Calculated properties

compound  symmetry  system  functional  remark  result  experimental value
SrBaPbF6  P3m1  -  WC  doubtful: it includes the strain energy of another functional's geometry  formation energy -3.37 eV/atom  -
rock-salt LaSb  Fm-3m  neutral Sb vacancy, 32-atom cell, La-rich  r²SCAN+rVV10  doubtful: it includes the strain energy of another functional's geometry  formation energy 0.60 eV  -
Co2GeS2Se  P21  -  PBEsol  -  formation energy -0.48 eV/atom  -
ordered W<sub>0.5</sub>Mo<sub>0.5</sub>  Pmmm  (001) slab, slab thickness = 4.4 Å  PBE  doubtful: it includes the strain energy of another functional's geometry  surface energy 3.06 J/m2  -
α-CsSnI<sub>3</sub>  Pm-3m  -  WC  doubtful: it includes the strain energy of another functional's geometry  formation energy -1.10 eV/atom  -
Hf<sub>2</sub>TaS<sub>5</sub>Se  Cm  -  PBE+D3(BJ)  -  lattice constant a 13.21 Å; lattice constant b 3.509 Å; lattice constant c 8.416 Å; density 6.880 g/cm³; mean distance to the nearest neighbour 2.503 Å; β of the conventional cell 106.0 °  -
MgZn2S2Se  P3m1  -  PBEsol  -  hole mass (harmonic mean over directions) 0.337 m_e; shear modulus (Hill average) 24.35 GPa; Young's modulus (Hill average) 65.07 GPa; elastic constant C11 107.4 GPa; elastic constant C12 48.39 GPa  -
Cd<sub>2</sub>SbPS<sub>6</sub>  -  neutral sulfur vacancy (3-fold site) in a sheet, pure-element reservoirs, 30-atom supercell  PBEsol  -  formation energy -0.06 eV  -
hcp Al  P6<sub>3</sub>/mmc  (11-20) slab, slab thickness = 5.7 Å  PET-OMat-S (machine-learned potential)  -  surface energy 0.87 J/m2  Al (Fm-3m): mean surface energy 1.14 J/m² (in ultra high vacuum or helium)
Pb4SnS5  Immm  -  HSE06  -  computed widest gap near the Fermi level 0.574 eV; computed gap between filled and empty levels 0.574 eV  Pb0.8Sn0.2S (alloy, Pnma): band gap 1.22 eV (295 K, diffuse reflectance)
MoSTe  -  two-dimensional structure  PBEsol  doubtful  electron affinity 4.90 eV  -
2H-SiC  -  (11-20) slab, H-capped slab of thickness 7.7 Å  PBE+D3(BJ)  -  electron affinity 2.04 eV  -
Hf<sub>3</sub>TaW<sub>2</sub>N<sub>6</sub>  P-6  -  SevenNet-0 (machine-learned potential)  -  elastic Debye temperature 304.0 K  -
tetragonal BiOCl  P4/nmm  sheet, 1 layer  PBE+D3(BJ)  -  electron affinity 4.65 eV  -
Y<sub>2</sub>Sc<sub>3</sub>InN<sub>6</sub>  Pm  -  B3LYP  doubtful: it includes the strain energy of another functional's geometry  energy of mixing from YSc2N3 and YIn2N3 in the Cmcm structure 11.58 meV/atom  -
PdNiAg2  Pmmm  (110) surface, 9.1 Å film  PBE  -  magnetic moment 0.14 μB/atom  -